C18H10Cl2N2 (P21/c): theory against experiment

### Volume
| source | value | notes |
|---|---|---|
| HSE06+D3 | 10.52 Å³/atom | calculated |
| r²SCAN+rVV10 | 9.96 Å³/atom | calculated |
| rVV10 | 10.09 Å³/atom | calculated |
| r²SCAN+D3(BJ) | 10.06 Å³/atom | calculated |
| experiment | 10.05 Å³/atom | 113 K, diffraction |